We ran B1WC on LuSi2TaO8 in I-4m2 (on the lattice of LaSi2TaO8) and found that its calculated lowest direct band-gap energy E$_{dir}$ is 4.643 eV. When rhombohedral AgAlS$_{2}$ in #166 is calculated with GGA-PBEsol, the V/N is 19.2 Å³ per atom. When AgAlS2 (P3m1) is measured, the volume is 18.14 Å³/atom (diffraction). We ran HSE on tetragonal ZrSc$_{7}$As$_{4}$ in #121 and found that its ΔE$_{f}$ is -1.09 eV atom⁻¹. When rhombohedral Zr$_{6}$AlO in #148 is calculated with HSE, the calculated VBM–CBM gap is 0.00 eV. We ran r²SCAN on Ti5Ru in Cmmm (+1% uniaxial strain along [100]) and found that its lowest zone-center optical phonon frequency (negative if imaginary) is 116.2 cm-1. We ran rVV10 on monoclinic AsSb$_{3}$Se$_{4}$Te$_{2}$ in #6 (remark: without LO-TO splitting) and found that its highest phonon wavenumber at q = 0 (without LO–TO splitting) is 196 cm-1. When Ta4NbMoC3 in P3m1 is calculated with N12, the V/N is 13.3 Å³ per atom. We ran PET-OMAD-S+D3(BJ) (machine-learned potential) on monoclinic SrCaBi$_{4}$O$_{8}$ in #8 ((100) in-plane biaxial strain of +1.2%) and found that its V/N is 16.3 Å³ per atom. We ran r²SCAN on monoclinic Ba$_{2}$CaMoO$_{6}$ in #12 and found that its ΔE$_{f}$ is -2.95 eV atom⁻¹. We ran r2SCAN+SOC on orthorhombic NbAuAg in #67 (remark: doubtful: it includes the strain energy of another functional's geometry) and found that its ΔE$_{f}$ is -0.13 eV atom⁻¹. When orthorhombic MgZn$_{3}$S$_{2}$Se$_{2}$ in #38 is calculated with r²SCAN, the V/N is 21.9 Å³ per atom. We ran GGA-PBEsol on tetragonal In$_{2}$BiAs in #122 and found that its lowest zone-center optical phonon frequency (negative if imaginary) is 28.81 cm-1, its directionally averaged lattice thermal conductivity κ$_{L}$ at 300 K is 3.893 W/m-K, its lattice thermal conductivity perpendicular to the c axis at 300 K is 3.979 W/m-K, its lattice contribution to the c-axis thermal conductivity at 300 K is 3.720 W/m-K and its average κ$_{L}$ at 300 K (isotopically pure) is 3.894 W/m-K. When rhombohedral NbTe$_{2}$ in #160 is calculated with vdW-DF3-opt2, the density of states within about 0.2 eV of the Fermi energy is 0.952 states/eV per atom and the Fermi-surface average of v$_{F}$ is 2.487 10⁵ m/s. We ran vdW-DF-cx on tetragonal AgGaGeSe$_{4}$ in #82 (remark: doubtful: it includes the strain energy of another functional's geometry) and found that its ΔE$_{f}$ is -0.31 eV atom⁻¹. When Sr2PbO4 in P21/m (on the lattice of Sr2GeO4) is calculated with r2SCAN+rVV10, the calculated lowest direct band-gap energy E$_{dir}$ is 2.195 eV. In experiments on unstrained Sr2PbO4 (orthorhombic Pbam), the band gap is 1.75 eV (powder, 300 K, UV-Vis diffuse reflectance). We ran r²SCAN on B11 TiAu and found that its V/N is 16.8 Å³ per atom. In the lab, TiAu (Pm-3m) shows a volume of 17.23 Å³/atom (diffraction). When trigonal TeSbBr in #156 is calculated with r2SCAN+D3(BJ) (remark: without LO-TO splitting), the highest phonon wavenumber at q = 0 (without LO–TO splitting) is 194 cm-1. We ran evGW0@r2SCAN on monoclinic BeZnCd$_{2}$S$_{2}$Se$_{2}$ in #6 and found that its calculated VBM–CBM gap is 2.95 eV. We ran PET-OMat-S+D3(BJ) (machine-learned potential) on tetragonal GaNbO$_{4}$ in #119 and found that its G$_{Hill}$ is 41.34 GPa, its Young's modulus E in the Hill approximation is 114.7 GPa, its C$_{11}$ is 308.8 GPa, its C$_{12}$ is 134.6 GPa, its C$_{13}$ is 135.9 GPa and its C$_{33}$ is 172.3 GPa. When orthorhombic HfMoGe in #62 (uniaxial strain ε = +0.5% along [010]) is calculated with HSE, the V/N is 17.0 Å³ per atom. When orthorhombic SnZn$_{4}$S$_{5}$ in #44 (with the lattice vectors of SnZn$_{4}$Se$_{5}$) is calculated with r²SCAN (remark: doubtful: the cells may differ in a second way, such as a distortion that only some of them made, so their differences needn't come from the stated change), the calculated VBM–CBM gap is 1.88 eV. We ran LAK on Cs2AgScBr6 in Fm-3m and found that its V/N is 34.4 Å³ per atom. When orthorhombic CsRb$_{4}$Cl$_{5}$ in #71 is calculated with HSE, the density is 2.827 g cm⁻³, the mean nearest-neighbor separation is 3.329 Å, the cell parameter a is 4.756 Å, the length of lattice vector b is 6.754 Å, the unit cell dimension c is 23.84 Å and the avg. distance from Cl to its 6 NNs is 3.372 Å. When tetragonal In$_{3}$Al$_{2}$P$_{5}$ in #119 ((001) in-plane biaxial strain of -2%) is calculated with r²SCAN (remark: without LO-TO splitting), the highest phonon wavenumber at q = 0 (without LO–TO splitting) is 446 cm-1. We ran HSE on tetragonal NiSiP$_{2}$ in #115 and found that its density of states within about 0.2 eV of the Fermi energy is 0.280 states/eV per atom and its Fermi-surface average of v$_{F}$ is 6.450 10⁵ m/s. When TaWTi2C4 in Pmm2 is calculated with HSE (remark: doubtful: it includes the strain energy of another functional's geometry), the ΔE$_{f}$ is -0.17 eV atom⁻¹. When orthorhombic Al$_{3}$GaPNAs$_{2}$ in #38 is calculated with HSE, the V/N is 18.9 Å³ per atom. When orthorhombic Zn$_{2}$TiO$_{4}$ in #74 is calculated with PET-MAD-S 1.6 (machine-learned potential), the V/N is 10.7 Å³ per atom. In experiments on Zn2TiO4 (P4322), the volume is 10.81 Å³/atom (diffraction). We ran r²SCAN on tetragonal PdNi$_{2}$Ga in #123 ((110) in-plane biaxial strain of -1.6%) and found that its net spin moment is 0.23 μ_B/atom. When tetragonal Sr$_{4}$SnTe$_{5}$ in #139 (uniaxial strain ε = +1.5% along [001]) is calculated with DD-RSH-CAM, the calculated lowest direct band-gap energy E$_{dir}$ is 1.196 eV. When orthorhombic CaLaNiCu in #38 (uniaxial strain ε = -4.5% along [001]) is calculated with PET-OMAD-S (machine-learned potential) (remark: doubtful: it relaxed to a cell whose proportions differ from the given one's by over 8%), the E$_{strain}$ is 7.373 meV per atom and the stress along the uniaxial loading direction (positive for tension) is -2.482 GPa. When orthorhombic AgTlTe in #62 is calculated with WC (remark: doubtful: it includes the strain energy of another functional's geometry), the ΔE$_{f}$ is -0.12 eV atom⁻¹. When it is measured, the formation enthalpy is -62.8 kJ/mol (298 K, EMF).